{"compound": "trigonal Cd2SrSi2", "space_group": "P-3m1, #164", "system": "in the SrAl2Si2 lattice", "method": "PBE+D3", "electronic DOS in a window of about ±0.2 eV centered on the Fermi energy [states/eV per atom]": 0.574}
{"compound": "InSn", "space_group": "C222", "method": "r2SCAN meta-GGA", "electronic DOS in a window of about ±0.2 eV centered on the Fermi energy [states/eV per atom]": 0.456}
{"compound": "CuInBi", "space_group": "I4mm", "system": "on the lattice of CuInSn", "method": "r2SCAN+rVV10", "remark": "doubtful", "electronic DOS in a window of about ±0.2 eV centered on the Fermi energy [states/eV per atom]": 0.387, "average vF [10⁵ m/s]": 9.779}
{"compound": "tetragonal TiHf2N3", "space_group": "I4/mmm, #139", "method": "RPBE", "electronic DOS in a window of about ±0.2 eV centered on the Fermi energy [states/eV per atom]": 0.341}
{"compound": "orthorhombic IrGe", "space_group": "Pnma, #62", "method": "TPSS", "electronic DOS in a window of about ±0.2 eV centered on the Fermi energy [states/eV per atom]": 0.527}
{"compound": "cubic Co3Mn", "space_group": "Pm-3m, #221", "method": "DFT-LDA", "remark": "not the ground state; doubtful", "electronic DOS in a window of about ±0.2 eV centered on the Fermi energy [states/eV per atom]": 1.932, "average vF [10⁵ m/s]": 2.211}
{"compound": "tetragonal Hf2Ge", "space_group": "I4/mcm, #140", "system": "under biaxial strain of +1.5% in the (100) plane", "method": "DFT (PBE)", "electronic DOS in a window of about ±0.2 eV centered on the Fermi energy [states/eV per atom]": 0.411, "E(ε) − E(0) [meV atom⁻¹]": 7.485, "direction-averaged in-plane stress σip (positive for tension) [GPa]": 3.848}
{"compound": "hexagonal ReMoS4", "space_group": "P-6m2, #187", "method": "r2SCAN+D3(BJ)", "electronic DOS in a window of about ±0.2 eV centered on the Fermi energy [states/eV per atom]": 0.590}
{"compound": "Pb2BiTaO6", "space_group": "P4/mmm", "method": "DFT (PBEsol)", "electronic DOS in a window of about ±0.2 eV centered on the Fermi energy [states/eV per atom]": 0.195}
{"compound": "tetragonal RuZrSr2O6", "space_group": "I4/m, #87", "system": "+1.2% axial strain in the [100] direction", "method": "DFT (PBEsol)", "electronic DOS in a window of about ±0.2 eV centered on the Fermi energy [states/eV per atom]": 0.259, "spin polarisation in the vicinity of the Fermi level [%]": -94.00, "highest spin moment of any atom [μB]": 1.062, "E(ε) − E(0) [meV atom⁻¹]": 1.027, "uniaxial stress σ (positive in tension) [GPa]": 2.261}
{"compound": "monoclinic Fe4BaKAs4", "space_group": "C2/m, #12", "method": "DFT (PBEsol)", "electronic DOS in a window of about ±0.2 eV centered on the Fermi energy [states/eV per atom]": 0.793, "spin polarisation in the vicinity of the Fermi level [%]": -33.20, "highest spin moment of any atom [μB]": 1.141}
{"compound": "monoclinic Al5CuNi2Ru2", "space_group": "P2/m, #10", "system": "-2.4% axial strain in the [001] direction", "method": "DFT (PBE)", "electronic DOS in a window of about ±0.2 eV centered on the Fermi energy [states/eV per atom]": 0.362}
{"compound": "trigonal InBAs2", "space_group": "P3m1, #156", "method": "LAK", "electronic DOS in a window of about ±0.2 eV centered on the Fermi energy [states/eV per atom]": 0.093}
{"compound": "ReMo2S3Se3", "system": "2D sheet, ε_biax = +2% in plane", "method": "MS2", "electronic DOS in a window of about ±0.2 eV centered on the Fermi energy [states/eV per atom]": 0.365}
{"compound": "orthorhombic BiAuH4", "space_group": "Cmmm, #65", "system": "at 3 GPa", "method": "PBE+D3(BJ)", "electronic DOS in a window of about ±0.2 eV centered on the Fermi energy [states/eV per atom]": 0.226}
{"compound": "orthorhombic AgNb", "space_group": "Cmmm, #65", "method": "DFT (PBEsol)", "electronic DOS in a window of about ±0.2 eV centered on the Fermi energy [states/eV per atom]": 0.770, "average vF [10⁵ m/s]": 5.279}
{"compound": "NiPdSn8", "space_group": "C222", "method": "r2SCAN meta-GGA", "remark": "doubtful: the k-mesh, or the interpolation on it, may be too coarse", "electronic DOS in a window of about ±0.2 eV centered on the Fermi energy [states/eV per atom]": 0.333}
{"compound": "hexagonal NbSe2", "space_group": "P63/mmc, #194", "system": "at 1 GPa", "method": "PBE+D3(BJ)", "electronic DOS in a window of about ±0.2 eV centered on the Fermi energy [states/eV per atom]": 0.838, "direction-averaged ωp [eV]": 3.247, "ab-plane unscreened plasma frequency [eV]": 3.578, "c-axis Drude plasma frequency [eV]": 2.455, "direction-averaged ρλ [10⁻¹⁶ Ω m²]": 14.76, "in-plane ρ0 × λ (⊥ c) [10⁻¹⁶ Ω m²]": 11.84, "experiment": "NbSe2 (P63/mmc): plasma energy = 1.21 eV (along c, from the integrated optical conductivity, on a single crystal); NbSe2 (P63/mmc) at ambient pressure: plasma energy = 2.71 eV (in the basal plane, conductivity sum rule to 8)"}
{"compound": "tetragonal ZnFeMn2C", "space_group": "P4/mmm, #123", "method": "DFT (PBE)", "electronic DOS in a window of about ±0.2 eV centered on the Fermi energy [states/eV per atom]": 0.725, "spin polarisation in the vicinity of the Fermi level [%]": -66.87, "highest spin moment of any atom [μB]": 2.396}
{"compound": "fcc Pt", "method": "DFT (PBE)", "electronic DOS in a window of about ±0.2 eV centered on the Fermi energy [states/eV per atom]": 1.903, "average vF [10⁵ m/s]": 4.071, "isotropic shear modulus μ (Hill approximation) [GPa]": 54.43, "polycrystalline Young's modulus (Hill) [GPa]": 152.2, "elastic constant C11 [GPa]": 307.1, "elastic constant C12 [GPa]": 220.5, "experiment": "shear modulus = 61 GPa (fcc, commercial purity), Young's modulus = 170 GPa (polycrystal, wire), C11 = 347 GPa (fcc), C12 = 250.7 GPa (cubic, single crystal)"}
{"compound": "hexagonal NiCrAs", "space_group": "P-62m, #189", "system": "under biaxial strain of -2.4% in the (0001) plane", "method": "DFT (PBEsol)", "electronic DOS in a window of about ±0.2 eV centered on the Fermi energy [states/eV per atom]": 0.635, "spin polarisation in the vicinity of the Fermi level [%]": 38.07, "highest spin moment of any atom [μB]": 2.613, "E(ε) − E(0) [meV atom⁻¹]": 10.91, "direction-averaged in-plane stress σip (positive for tension) [GPa]": -5.976, "experiment": "unstrained NiCrAs (P-62m): ordered moment = 1.25 μB (powder, for Cr, neutron diffraction)"}
{"compound": "rock-salt YSe", "method": "r2SCAN meta-GGA", "electronic DOS in a window of about ±0.2 eV centered on the Fermi energy [states/eV per atom]": 0.492, "average vF [10⁵ m/s]": 8.554}
{"compound": "tetragonal VNbN2", "space_group": "P4/mmm, #123", "method": "DFT (PBEsol)", "electronic DOS in a window of about ±0.2 eV centered on the Fermi energy [states/eV per atom]": 0.712, "average vF [10⁵ m/s]": 4.858}
{"compound": "Pt2Si", "space_group": "I4/mmm", "system": "-1% biaxial strain in the (001) plane", "method": "PBEsol+SOC", "electronic DOS in a window of about ±0.2 eV centered on the Fermi energy [states/eV per atom]": 0.240, "average vF [10⁵ m/s]": 10.34}
{"compound": "HfTa4C5", "space_group": "C2/m", "system": "-2.4% uniaxial strain along [010]", "method": "DFT (PBE)", "electronic DOS in a window of about ±0.2 eV centered on the Fermi energy [states/eV per atom]": 0.269}
{"compound": "orthorhombic HfTi2CrN4", "space_group": "Pmmm, #47", "system": "under biaxial strain of +1% in the (001) plane", "method": "DFT (PBEsol)", "electronic DOS in a window of about ±0.2 eV centered on the Fermi energy [states/eV per atom]": 0.394, "spin polarisation in the vicinity of the Fermi level [%]": -5.61, "highest spin moment of any atom [μB]": 1.824, "E(ε) − E(0) [meV atom⁻¹]": 3.296, "direction-averaged in-plane stress σip (positive for tension) [GPa]": 5.630}
{"compound": "rhombohedral NbYCS", "space_group": "R3m, #160", "method": "r2SCAN meta-GGA", "electronic DOS in a window of about ±0.2 eV centered on the Fermi energy [states/eV per atom]": 0.246, "average vF [10⁵ m/s]": 3.193}
{"compound": "HfZrTiN3", "space_group": "Imm2", "system": "-3% biaxial strain in the (001) plane", "method": "DFT (PBE)", "electronic DOS in a window of about ±0.2 eV centered on the Fermi energy [states/eV per atom]": 0.374, "E(ε) − E(0) [meV atom⁻¹]": 34.50, "direction-averaged in-plane stress σip (positive for tension) [GPa]": -17.02}
{"compound": "orthorhombic AlBiO3", "space_group": "Pmm2, #25", "system": "at 12 GPa", "method": "revPBE+D3(BJ)", "electronic DOS in a window of about ±0.2 eV centered on the Fermi energy [states/eV per atom]": 0.365}
{"compound": "TaNbMn4", "space_group": "F-43m", "method": "LDA (VWN)", "electronic DOS in a window of about ±0.2 eV centered on the Fermi energy [states/eV per atom]": 1.712, "highest spin moment of any atom [μB]": 0.000}
{"compound": "TaS2", "system": "2D sheet", "method": "DFT (PBEsol)", "electronic DOS in a window of about ±0.2 eV centered on the Fermi energy [states/eV per atom]": 0.503}
{"compound": "cubic GaLi3", "space_group": "Fm-3m, #225", "system": "-0.5% axial strain in the [111] direction", "method": "DFT (PBE)", "electronic DOS in a window of about ±0.2 eV centered on the Fermi energy [states/eV per atom]": 0.400, "average vF [10⁵ m/s]": 8.079, "E(ε) − E(0) [meV atom⁻¹]": 0.069, "uniaxial stress σ (positive in tension) [GPa]": -0.312}